[DFT-PBE] Ti3Hf2C2N3 (I4/mmm), +1.6% biaxial strain in the (001) plane: a = 3.206 Å, cell length c = 21.75 Å, crystallographic density D_x = 8.421 g/cm^3, average distance from each atom to its closest neighbor = 2.116 Å, minimum first-shell distance around C = 2.147 Å, longest C bond length in the first coordination shell = 2.370 Å
[PBE+D3(BJ)] P2S3 (P21/c): E_f = -0.1 eV per atom; vs observed: P2S3 (phase not stated): formation enthalpy -80 kJ/mol
[WC] Mn5Sn3 (P63/mcm): magnetic moment = 1.9 μB/atom; vs observed: Mn5Sn3 (hexagonal NiIn type, P63/mmc): saturation moment per atom 0.769 μB
[DFT-PBEsol] Hf2CS MAX phase (P63/mmc): E_f = -1.5 eV per atom
[r2SCAN+rVV10] WHfO5 (I4mm) (remark: doubtful): direction-averaged hole mass m_h (harmonic mean) = 1.565 m_e
[DFT-r2SCAN] TaMoS4 (P-6m2), -3.6% biaxial strain in the (0001) plane: near-Fermi-level density of states (DOS, window half-width ≈ 0.2 eV) = 0.374 states/eV per atom
[TPSS] GaSbSeTe2, ultrathin sheet: theoretical bandgap energy = 0.6 eV
[PBE+D3(BJ)] GeSiP2 (P3m1): average volume per atom = 23 Å³ per atom
[SevenNet-l3i5+D3(BJ) (machine-learned potential)] Zn2PCl (P3m1): bulk modulus = 34 GPa
[HSE06@PBE] ZrHfO4 (P-4m2), +1.6% (001) biaxial strain: theoretical minimum direct energy gap = 6.084 eV
[rev-vdW-DF2] CdCl2-type NiCl2: magnetic moment = 0.0 μB/atom
[HSE06@PBE] Ba3ICl5, ultrathin sheet (remark: doubtful): E_vac − E_VBM = 7.8 eV
[MACE-MPA-0+D3(BJ) (machine-learned potential)] PtS2 (P-3m1), -1% biaxial strain in the (0001) plane (remark: doubtful: it relaxed to a cell whose proportions differ from the given one's by over 8%): strain-induced change in total energy = 2.257 meV per atom, mean in-plane normal stress in the tension-positive convention = -1.902 GPa
[DFT-PBEsol] MnI2, sheet (remark: not the ground state): E_vac − E_VBM = 5.3 eV
[DFT-PBE] MoTi2HfN4 (P3m1), at p = 6 GPa: near-Fermi-level density of states (DOS, window half-width ≈ 0.2 eV) = 0.571 states/eV per atom
[SevenNet-l3i5 (machine-learned potential)] VTaTi2C4 (C2/m), -3% (001) biaxial strain: strain-induced change in total energy = 33.40 meV per atom, mean in-plane normal stress in the tension-positive convention = -17.94 GPa
[SevenNet-0 (machine-learned potential)] GeSi9 (R3m) (remark: without LO-TO splitting): highest phonon wavenumber at q = 0 (without LO–TO splitting) = 411 cm⁻¹
[EAM (force field)] Ag3Co3Fe2 (P4mm), uniaxially strained by +1.2% along [100]: strain-induced change in total energy = 0.591 meV per atom, applied uniaxial stress (σ > 0 for tension) = 1.163 GPa
[DFT (LDA)] Ge2OF5 (C2/m) (remark: doubtful): direction-averaged hole mass m_h (harmonic mean) = 2.622 m_e
[PW91] ZnO (P42/mmc): theoretical bandgap energy = 0.0 eV; vs observed: ZnO (hexagonal): band gap 3.44 eV (direct, at low temperature)
[PBE+D3(BJ)] SbAsF6 (Pm): E_f = -2.2 eV per atom
[DFT-PBE] zinc-blende ZnS (F-43m), +2.4% biaxial strain in the (001) plane: average volume per atom = 21 Å³ per atom; vs observed: unstrained ZnS (F-43m): volume 20.51 Å³/atom (diffraction)
[r2SCAN+rVV10] Sn4Ag3Au2Co3 (P2/m) (remark: doubtful: it includes the strain energy of another functional's geometry): E_f = 0.1 eV per atom
[DFT-PBEsol] Ti3SrO6 (P4/mmm): average volume per atom = 11 Å³ per atom